Simulation summary

Calculations on K2GeO2S in C2/m with GW (G0W0 from r²SCAN) yield a computed band gap of 5.6 eV.

With an optimally tuned hybrid with spin-orbit coupling, we obtain for BaPb2F6 in P-6 a computed band gap of 6.4 eV.

With an optimally tuned hybrid with spin-orbit coupling, we obtain for Cu2MoSe4 in I-42m a computed band gap of 1.6 eV.

With r²SCAN+rVV10, we obtain for CsNbCl3 in P63/mmc a computed band gap of 1.4 eV.

With r2SCAN, we obtain for Li3TaO4 in P2/c (no spin) a computed band gap of 5.0 eV. Experimentally, Li3TaO4 (alloy, Fm-3m) has a band gap of 4.65 eV.

Calculations on Bi2ScGaO6 in Cm with HSE06 yield a computed band gap of 3.2 eV.

With r2SCAN, we obtain for RbMgMnSb2 in P4222 a computed band gap of 0.0 eV.

Calculations on CsLiMg2Bi2 in P4/nmm with HSEsol yield a computed band gap of 1.2 eV.

With r2SCAN, we obtain for B1 InN a computed band gap of 0.4 eV. When InN (phase not stated) is measured, the band gap is 0.7 eV (typical value).

Calculations on ordered Ba0.25Sr0.25Ca0.5 in P4mm with r2SCAN yield a computed band gap of 0.0 eV.

With DD-RSH-CAM with spin-orbit coupling, we obtain for Rb2AgC3 in R3m a computed band gap of 5.8 eV.

Calculations on Cr4NiB4H in Imm2 with r2SCAN yield a computed band gap of 0.0 eV.

With HSE06, we obtain for Tl2BaHgSe4 in I222 a computed band gap of 1.8 eV.

With HSE06, we obtain for TlHg4F5 in P4/nmm a computed band gap of 2.1 eV.

With r²SCAN+rVV10, we obtain for KPb2Cl5 in Cmmm a computed band gap of 3.1 eV. When KPb2Cl5 (monoclinic, P21/c) is measured, the band gap is 4.79 eV.

With PBE, we obtain for Y2ScIn3 in P4/mmm a computed band gap of 0.0 eV.

Calculations on Li2LaRh in Fm-3m with r²SCANh yield a computed band gap of 0.0 eV.

With r2SCAN, we obtain for GdFe6Sn6 in P6/mmm a computed band gap of 0.0 eV.

Calculations on Cs3Zr2I9 in P63/mmc with r²SCAN+rVV10 yield a computed band gap of 0.6 eV.

With HSE06 with spin-orbit coupling, we obtain for Li2CuTaSe4 in P-42m a computed band gap of 2.8 eV.

With r²SCANh, we obtain for LuZr2O5F in P3m1 a computed band gap of 5.2 eV.

With HSE06, we obtain for marcasite RuP2 a computed band gap of 1.1 eV. Experimentally, it has an optical gap of 1.0 eV (298 K, approximate, sintered sample, diffuse reflectance).

Calculations on Hf2Sn2Se5S in Pmn21 with HSE06+D3 yield a computed band gap of 1.1 eV.

With HSE06, we obtain for LiNbN2 in R-3m a computed band gap of 1.8 eV.